H-type lanthanum disilicate, uniaxially strained by +1.5% along [010], zero transverse strain; r2SCAN meta-GGA (remark: without LO-TO splitting); maximum zone-center phonon frequency (no LO-TO splitting) 1024 cm⁻¹
Yb$_{3}$Ag$_{2}$HgGe$_{3}$ (Cm, No. 8); SevenNet-l3i5 (machine-learned potential); cell volume per atom 22 A^3/atom
Ti$_{4}$GeC$_{2}$Se (P$\bar{6}$m2, No. 187); DFT (PBEsol); cell volume per atom 13 A^3/atom
MgMoIr2 (P4/mmm); PET-MAD-S 1.6 (machine-learned potential); compression modulus 159 GPa
Pd$_{3}$Ag (Cmmm, No. 65); EAM (force field); VRH shear modulus G 43.20 GPa; Young's modulus E in the Hill approximation 119.6 GPa; Poisson's ratio from the Hill-averaged bulk and shear moduli 0.384; polycrystalline longitudinal elastic wave velocity v$_{l}$ 4.429 km/s; polycrystalline transverse sound velocity 1.923 km/s; Debye temperature (elastic) 261.2 K
MnNbS$_{4}$ (P2/m, No. 10); DFT-LDA (remark: doubtful: it relaxed to a cell whose proportions differ from the given one's by over 8%); ΔH$_{f}$ -0.9 eV per atom
hcp Fe (P63/mmc), spins parallel; MGGAC; density of states N(E) averaged over approximately E$_{F}$ ± 0.4 eV 0.968 states/eV per atom; spin polarization around the Fermi energy -76.17 %; maximum local spin moment 2.615 μ_B; vs lab value: Fe (γ (fcc), Fm-3m): ordered moment 0.7 μB (for Fe, approximate, metastable γ-Fe at low temperature)
SrZrSb (I4/mmm); DFT (PBEsol); density of states N(E) averaged over approximately E$_{F}$ ± 0.2 eV 0.922 states/eV per atom
crystalline borazine (BNH$_{2}$), P = 1 GPa; r2SCAN+D3(BJ); lattice parameter along the a axis 5.151 Å; c-axis lattice parameter 15.28 Å; ρ 1.319 g/cm^3; mean nearest-neighbor separation 1.099 Å; minimum distance from H to its nearest neighbors 1.008 Å; longest H bond length in the first coordination shell 1.193 Å; vs lab value: BNH2 (tetragonal, P41212) at ambient pressure: density 1.115 g/cm³ (115 K, calculated from lattice parameters); BNH2 (P43212) at ambient pressure: a = 5.463, c = 16.315 Å (diffraction)
Pb2W2S3Se5 (P3m1); HSE06 hybrid DFT; theoretical band gap E$_{g}$ 0.0 eV
Cd$_{5}$OTe$_{4}$ (I$\bar{4}$m2, No. 119), uniaxially strained by -3.6% along [001]; PBE0; theoretical band gap E$_{g}$ 1.9 eV
NbZrSe2Te2 (C2/m); optB88-vdW; density of states N(E) averaged over approximately E$_{F}$ ± 0.2 eV 0.523 states/eV per atom
YPtAlGe (Cmcm); vdW-DF3-opt2 (remark: doubtful: it includes the strain energy of another functional's geometry); ΔH$_{f}$ -1.0 eV per atom
BaLa$_{2}$O$_{2}$ (I4/mmm, No. 139), +2% (110) biaxial strain; AM05 (remark: doubtful: it relaxed to a cell whose proportions differ from the given one's by over 8%); density of states N(E) averaged over approximately E$_{F}$ ± 0.2 eV 1.094 states/eV per atom; energy difference ΔE with respect to the unstrained lattice 3.557 meV per atom; mean biaxial stress (tension positive) 1.100 GPa
KRuBi$_{2}$O$_{6}$ (R3, No. 146); r2SCAN meta-GGA; magnetic moment 0.3 μ_B/atom
double perovskite Ba2MgUO6; MGGAC; theoretical smallest direct gap 2.065 eV
Mo$_{2}$GeSe$_{6}$ (C2/m, No. 12); DFT-LDA; density of states N(E) averaged over approximately E$_{F}$ ± 0.2 eV 0.289 states/eV per atom
Pt3O8 (R-3), -1% biaxial strain in the (0001) plane; r2SCAN meta-GGA; density of states N(E) averaged over approximately E$_{F}$ ± 0.4 eV 0.593 states/eV per atom; energy difference ΔE with respect to the unstrained lattice 2.181 meV per atom; mean biaxial stress (tension positive) -3.013 GPa
Cd4Cu2S5O (C2/m); HSE06 hybrid DFT (remark: doubtful: it includes the strain energy of another functional's geometry); ΔH$_{f}$ -0.3 eV per atom
CoCuAs (F$\bar{4}$3m, No. 216); MS-B86bl; cell volume per atom 14 A^3/atom
Y3BiO7 (Cmcm); r2SCAN meta-GGA; cell volume per atom 14 A^3/atom
Ta$_{4}$RhSn (I422, No. 97); r2SCAN meta-GGA; theoretical band gap E$_{g}$ 0.0 eV
AlN (Fm-3m), +1.5% uniaxial strain along [001]; HSE06+BSE; index of refraction n at a wavelength of 589 nm accounting for electron-hole attraction 2.373; vs lab value: unstrained AlN (wurtzite, P63mc): refractive index 2.15 (300 K, infrared)
PbCd$_{2}$ZnSe$_{4}$ (Cm, No. 8), -0.8% (010) biaxial strain; MACE-MPA-0 (machine-learned potential); cell volume per atom 30 A^3/atom